At the HSE06 with spin–orbit coupling level, electrons in chalcopyrite CuGaTe2 in I-42d shows a thermoelectric power (TEP) at 900 K with doping of 1e+18 per cubic centimetre of -614 μV/K, a thermoelectric power (TEP) at 900 K with doping of 1e+19 per cubic centimetre of -421 μV/K, a thermoelectric power (TEP) at 900 K with doping of 1e+20 per cubic centimetre of -246 μV/K and a thermoelectric power (TEP) at 900 K with doping of 1e+21 per cubic centimetre of -112 μV/K.

According to r²SCAN with spin–orbit coupling, rhombohedral Li2BaMg2Ge2 in R-3m (remark: The undoped crystal's own electrons and holes change the coefficient by 10 μV/K or more up to 10²⁰ per cm³ at 300 K, up to 10²⁰ at 600 K and up to 10²⁰ at 900 K, and the second set's often at heavier doping and lower temperature too. Those values, of which some even have their sign reversed, hang on the overlap, and on giving electrons and holes the same relaxation time. r2SCAN can close a real gap. HSE06 gives these bands no gap) has a number density of carriers of each sign without doping at 300 K of 6.8e+19 per cm³, a number density of carriers of each sign without doping at 600 K of 1e+20 per cm³ and a number density of carriers of each sign without doping at 900 K of 1.6e+20 per cm³.

According to r²SCAN with spin–orbit coupling, monoclinic Sr2CaIn2As4 in C2/m (remark: The undoped crystal's own electrons and holes change the coefficient by 10 μV/K or more up to 10¹⁸ per cm³ at 600 K and up to 10¹⁹ at 900 K, and the second set's often at heavier doping and lower temperature too. Those values, of which some even have their sign reversed, hang on the gap, and on giving electrons and holes the same relaxation time. r2SCAN usually makes a gap too narrow. HSE06 gives these bands a gap of 0.73 eV) has an intrinsic Seebeck coefficient along the direction of highest electrical conductivity at 300 K of -810 μV/K, an intrinsic Seebeck coefficient along the direction of highest electrical conductivity at 600 K of -486 μV/K, an intrinsic Seebeck coefficient along the direction of highest electrical conductivity at 900 K of -373 μV/K, a zero-doping Seebeck coefficient at 300 K in the second most conductive principal direction of 171 μV/K, a zero-doping Seebeck coefficient at 600 K in the second most conductive principal direction of 173 μV/K and a zero-doping Seebeck coefficient at 900 K in the second most conductive principal direction of 190 μV/K.

According to r²SCAN+U, cubic ZnMo2O4 in Fd-3m has a phonon contribution to the Helmholtz free energy (T = 50 K) of 65 meV atom⁻¹, a phonon contribution to the Helmholtz free energy (T = 100 K) of 64 meV atom⁻¹, a phonon contribution to the Helmholtz free energy (T = 200 K) of 55 meV atom⁻¹, a phonon contribution to the Helmholtz free energy (T = 298 K) of 39 meV atom⁻¹, a phonon contribution to the Helmholtz free energy (T = 600 K) of -46 meV atom⁻¹ and a phonon contribution to the Helmholtz free energy (T = 1000 K) of -214 meV atom⁻¹.

At the HSE06 hybrid DFT level, holes in SmSF in P4/nmm shows a maximum PF/τ at 300 K of 17 ×10¹⁰ W/(m K² s), a maximum PF/τ at 600 K of 35 ×10¹⁰ W/(m K² s) and a maximum PF/τ at 900 K of 57 ×10¹⁰ W/(m K² s).

At the r2SCAN meta-GGA level, β-Ga2Se3 in Cc (at 300 K) shows a median free path of the heat carriers of 81 nm, a v_median of heat-carrying phonons of 1.9 km/s and a median relaxation time of heat-carrying phonons of 39 ps.

At the r2SCAN meta-GGA level, La6MgGe2S14 in P3 (at 600 K) shows a κL along a of 1.0 W/(m·K), a κL,b of 1.0 W/(m·K) and a lattice thermal conductivity along [001] of 1.3 W/(m·K).

At the HSE06 hybrid DFT level, the O 1s core level of orthorhombic lithium metatantalate (LiTaO3) in Pnma shows an EB referred to the valence-band maximum (VBM) of 526.84 eV.

At the r2SCAN meta-GGA level, trigonal SrPdAsO6 in P312 (remark: may be too low, without LO-TO splitting) shows an upper limit of the phonon spectrum of 694 cm^-1.

According to r2SCAN meta-GGA, trigonal AgScSe2 in P-3m1 has a phonon contribution to the Helmholtz free energy (T = 50 K) of 23 meV atom⁻¹, a phonon contribution to the Helmholtz free energy (T = 100 K) of 17 meV atom⁻¹, a phonon contribution to the Helmholtz free energy (T = 200 K) of -9 meV atom⁻¹, a phonon contribution to the Helmholtz free energy (T = 298 K) of -46 meV atom⁻¹, a phonon contribution to the Helmholtz free energy (T = 600 K) of -203 meV atom⁻¹ and a phonon contribution to the Helmholtz free energy (T = 1000 K) of -472 meV atom⁻¹.

According to r2SCAN meta-GGA, SrAu2S4 in I41/a has a high-frequency dielectric constant ε∞ of 8.69, an ionic dielectric constant of 2.32, a real part of the refractive index of 2.95, a refractive index anisotropy (Δn) of 0.653, an optical reflectivity at photon energies below Eg of 0.243 and an αel of 27.3 Å³ per formula unit.

At the r2SCAN meta-GGA level, rhombohedral Mg2SeS in R-3m shows a highest infrared-active longitudinal optical mode frequency of 367 cm^-1.

According to r2SCAN meta-GGA, monoclinic Ba(SCN)Cl in P21/m has a root mean square displacement (RMSD) of Ba along the crystallographic a axis at 298 K of 0.117 Å, a √⟨u_b²⟩ of Ba at 298 K of 0.114 Å, a r.m.s. amplitude of thermal vibration of Ba along the c-axis at T = 298 K of 0.134 Å, a root mean square displacement (RMSD) of C along the crystallographic a axis at 298 K of 0.117 Å, a √⟨u_b²⟩ of C at 298 K of 0.131 Å and a r.m.s. amplitude of thermal vibration of C along the c-axis at T = 298 K of 0.140 Å.

According to r2SCAN meta-GGA, tetragonal Ba3In2O5F2 in I4/mmm has a pressure coefficient dω/dp of the highest optical phonon of 8.6 cm-1/GPa, a γi of the highest-frequency mode of 1.21, a lowest mode Grüneisen constant from 50 cm-1 upwards of 0.2 and a B0 of 96 GPa.

According to r2SCAN meta-GGA, hexagonal ScZn2 in P63/mmc has a r.m.s. amplitude of thermal vibration of Sc along the c-axis at T = 298 K of 0.091 Å, a Sc RMS displacement ⊥ c at 298 K of 0.089 Å, a r.m.s. amplitude of thermal vibration of Zn along the c-axis at T = 298 K of 0.086 Å and a Zn RMS displacement ⊥ c at 298 K of 0.088 Å.

At the r2SCAN meta-GGA level, tetragonal BPSe4 in I-4 (remark: signs depend on the cell's orientation) shows a NLO coefficient d14 of 44.2 pm/V and a NLO coefficient d31 of 21.5 pm/V.

According to r2SCAN meta-GGA, triclinic Ag3Cu3P2S8 in P1 (remark: signs depend on the cell's orientation) has an electro-optical coefficient r33 of -0.35 pm/V, an electro-optical coefficient r52 of -0.11 pm/V, an electro-optical coefficient r61 of 0.10 pm/V, an electro-optical coefficient r63 of -0.06 pm/V, an electro-optical coefficient r41 of 0.03 pm/V and an electro-optical coefficient r12 of -0.01 pm/V.

At the r2SCAN meta-GGA level, La4Zr3O12 in P-1 (at 600 K) shows a percentage ratio of third-order to harmonic forces under classical thermal sampling of 20, a percent of heat-carrying phonon scattering due to four-phonon processes of 9 and a wave-like tunneling share of κL in percent of 28.

According to r²SCAN with spin–orbit coupling, orthorhombic LaInTe2 in Amm2 (remark: The undoped crystal's own electrons and holes change the coefficient by 10 μV/K or more up to 10¹⁹ per cm³ at 600 K and up to 10²⁰ at 900 K, and the second set's often at heavier doping and lower temperature too. Those values, of which some even have their sign reversed, hang on the gap, and on giving electrons and holes the same relaxation time. r2SCAN usually makes a gap too narrow. HSE06 gives these bands a gap of 0.41 eV) has an electrical conductivity per relaxation time σ/τ of the undoped material at 300 K of 0.015 ×10¹⁸ per Ω m s, an electrical conductivity per relaxation time σ/τ of the undoped material at 600 K of 0.58 ×10¹⁸ per Ω m s and an electrical conductivity per relaxation time σ/τ of the undoped material at 900 K of 2.4 ×10¹⁸ per Ω m s.

In experiments on Zn0.75Mg0.25S (alloy, P63mc), the band gap is 3.95 eV (film, 300 K, optical transmission). According to r2SCAN meta-GGA, monoclinic MgZn3S4 in Pm has a calculated band-gap energy of 2.94 eV.

According to r2SCAN meta-GGA, orthorhombic TlCuZrS3 in Cmcm (T/K = 300) has a median group velocity of heat-carrying phonons along the direction of lowest thermal conductivity of 1.4 km/s and a median lifetime of heat-carrying phonons along the direction of lowest thermal conductivity of 25 ps.

According to r²SCAN with spin–orbit coupling, p-type transport in hexagonal LiTaO2 in P63/mmc has a thermoelectric power (TEP) at 900 K with doping of 1e+18 per cubic centimetre of 614 μV/K, a thermoelectric power (TEP) at 900 K with doping of 1e+19 per cubic centimetre of 417 μV/K, a thermoelectric power (TEP) at 900 K with doping of 1e+20 per cubic centimetre of 229 μV/K and a thermoelectric power (TEP) at 900 K with doping of 1e+21 per cubic centimetre of 109 μV/K.

At the r2SCAN meta-GGA level, rhombohedral Y3RhO6 in R-3 shows a square root of the per-axis mean-square displacement (MSD) of Y at 0 K of 0.035 Å, a square root of the per-axis mean-square displacement (MSD) of Rh at 0 K of 0.030 Å and a square root of the per-axis mean-square displacement (MSD) of O at 0 K of 0.054 Å.

At the r2SCAN meta-GGA level, CeN in Fm-3m (at 300 K) shows a lattice component of thermal conductivity (κl) of 18 W/(m·K), a κL (isotopically pure) of 18 W/(m·K), a polycrystalline lattice thermal conductivity (100 nm grain size) of 11 W/(m·K), a phononic thermal diffusivity of 7.8 mm²/s, a volumetric heat capacity at constant volume of 2.30 MJ/(m³ K) and a heat-capacity-weighted phonon–phonon linewidth in per cent of frequency of 1.4.

At the r2SCAN meta-GGA level, orthorhombic Er(SeO3)Cl in Pnma (T/K = 600) shows a median group velocity of heat-carrying phonons along the direction of highest thermal conductivity of 2.1 km/s and a median relaxation time of heat-carrying phonons along the highest-κ direction of 2.5 ps.

According to r2SCAN meta-GGA, BiPdSbO6 in P312 (remark: signs depend on the cell's orientation) has a piezoelectric coefficient d14 of 5.9 pC/N and a piezoelectric coefficient d22 of -5.1 pC/N.

At the r2SCAN meta-GGA level, monoclinic Ba2Mg3F10 in C2/m shows a mean vibrational wavenumber of the Ba sublattice of 100 cm^-1, a mean vibrational wavenumber of the Mg sublattice of 358 cm^-1 and a mean vibrational wavenumber of the F sublattice of 278 cm^-1.

According to r²SCAN with spin–orbit coupling, holes in Cu2CdSiTe2Se2 in Fmm2 (remark: The undoped crystal's own electrons and holes change the coefficient by 10 μV/K or more up to 10¹⁸ per cm³ at 600 K and up to 10¹⁹ at 900 K, and the second set's often at heavier doping and lower temperature too. Those values, of which some even have their sign reversed, hang on the gap, and on giving electrons and holes the same relaxation time. r2SCAN usually makes a gap too narrow. HSE06 gives these bands a gap of 1.08 eV) has a thermoelectric power (TEP) at 900 K with doping of 1e+18 per cubic centimetre of -103 μV/K, a thermoelectric power (TEP) at 900 K with doping of 1e+19 per cubic centimetre of 391 μV/K, a thermoelectric power (TEP) at 900 K with doping of 1e+20 per cubic centimetre of 308 μV/K and a thermoelectric power (TEP) at 900 K with doping of 1e+21 per cubic centimetre of 154 μV/K.

According to r²SCAN+U, trigonal Ni15Ti4O24 in P-3m1 has a square root of the per-axis mean-square displacement (MSD) of Ni at 298 K of 0.062 Å, a square root of the per-axis mean-square displacement (MSD) of Ti at 298 K of 0.059 Å and a square root of the per-axis mean-square displacement (MSD) of O at 298 K of 0.071 Å.

At the r2SCAN meta-GGA level, rhombohedral SrAl2As2O7 in R32 (remark: signs depend on the cell's orientation) shows a piezoelectric stress coefficient e11 of 0.32 C m⁻² and a piezoelectric stress coefficient e14 of -0.02 C m⁻².

According to r2SCAN meta-GGA, orthorhombic Y2BeO4 in Pnma has a specific isochoric heat capacity cv at T = 298 K of 0.506 J/g·K.

According to r²SCAN with spin–orbit coupling, conduction electrons in rhombohedral CuInTeS in R3m (remark: The undoped crystal's own electrons and holes change the coefficient by 10 μV/K or more up to 10²⁰ per cm³ at 300 K, up to 10²¹ at 600 K and up to 10²¹ at 900 K, and the second set's often at heavier doping and lower temperature too. Those values hang on the overlap, and on giving electrons and holes the same relaxation time. r2SCAN can close a real gap. HSE06 gives these bands no gap) has a maximum PF/τ at 300 K of 8.0 ×10¹⁰ W/(m K² s), a maximum PF/τ at 600 K of 20 ×10¹⁰ W/(m K² s) and a maximum PF/τ at 900 K of 29 ×10¹⁰ W/(m K² s).